When the Au-Ga-Bi compound Au₄Ga₃Bi₃ in P3m1, #156 ((0001) plane strained biaxially by -1%) is calculated with MS-PBEl, the calculated band-gap energy is 0.0 eV.
When the Mn-Pd-Pt-Ni compound MnPd₃PtNi₃ in P4̄m2, #115 (same cell size and shape as MnFe₃PtNi₃) is calculated with DFT-r2SCAN (remark: doubtful), the net magnetization is 0.9 Bohr magnetons per atom.
When Cs2KRhCl6 in Fm-3m is calculated with DFT-HSE06, the calculated minimum vertical band gap is 3.448 eV and the median optical transition energy is 11.36 eV.
We ran DFT-HSE06 on indium aluminum selenide (InAlSe₂) in I4̄2d, #122 and found that its calculated minimum vertical band gap is 2.359 eV and its directional harmonic mean hole mass ⟨1/mh*⟩⁻¹ is 0.468 m_e.
We ran DFT-r2SCAN on Cu2CdGeSe2Te2 in C2 (-0.8% biaxial strain in the (010) plane) and found that its V/N is 26 Å³ per atom.
When titanium nickel sulfide (Ti₃NiS₆) in R3̄, #148 (-1.5% strain applied along the [11̄00] axis) is calculated with AM05, the average DOS within approximately ±0.2 eV of the Fermi level is 0.360 states/eV per atom.
Measurements on Ca3SiO (Pnma) find a volume of 20.98 Å³/atom (diffraction). When orthorhombic antiperovskite Ca₃SiO in Pnma, #62 is calculated with DFT-r2SCAN, the V/N is 21 Å³ per atom.
We ran DFT (LDA) on the Hf-Zr-Rh compound Hf₄ZrRh in P4/mmm, #123 (+0.5% strain applied along the [001] axis) and found that its average DOS within approximately ±0.2 eV of the Fermi level is 1.039 states/eV per atom.
When the Ca-Co-Sn compound CaCo₂Sn₂ in I4/mmm, #139 is calculated with LAK, the average DOS within approximately ±0.2 eV of the Fermi level is 0.396 states/eV per atom.
We ran DFT-HSE06 on Y₃PdNiCuAl₃ in P6̄, #174 and found that its calculated band-gap energy is 0.0 eV.
We ran PET-OMat-S (machine-learned potential) on cobalt tungsten antimonide (CoWSb₂) in P6₃/mmc, #194 and found that its incompressibility is 134 GPa.
We ran GW (G₀W₀@PBE) on the Al-Ni-Pt compound Al₃NiPt in P3m1, #156 and found that its average DOS within approximately ±0.2 eV of the Fermi level is 0.210 states/eV per atom.
When CdS (P63mc) is measured, the electron mass is 0.2 m_e (0 K). When cadmium sulfide (CdS) in P3m1, #156 is calculated with HISS+SOC, the me* is 0.19 m_e.
When plutonium germanide (PuGe₂) in C2/c, #15 is calculated with DFT (LDA), the average DOS within approximately ±0.4 eV of the Fermi level is 2.179 states/eV per atom and the largest atomic spin magnetic moment is 4.923 μB.
When cesium magnesium cadmium arsenide (CsMg₂Cd₂As₃) in P4mm, #99 is calculated with DFT-HSE06, the incompressibility is 28 GPa.
When Ga₄AlN₂As₃ in R3m, #160 ((0001) plane strained biaxially by +2%) is calculated with DFT-r2SCAN, the V/N is 18 Å³ per atom.